Simulation summary

* beta-InSe (P63/mmc), +2.4% shear strain between [1-100] and [11-20]: evGW@r2SCAN calculated Eg (direct) 1.547 eV; vs expt.: InSe (P63/mmc): band gap 1.34 eV (as the energy of the lowest free exciton, at 17 K, by optical absorption, on a single crystal)
* Al4SiC4 (No. 186), at 1.5 GPa: PBEsol+D3(BJ) directional harmonic mean hole mass ⟨1/mh*⟩⁻¹ 1.076 m_0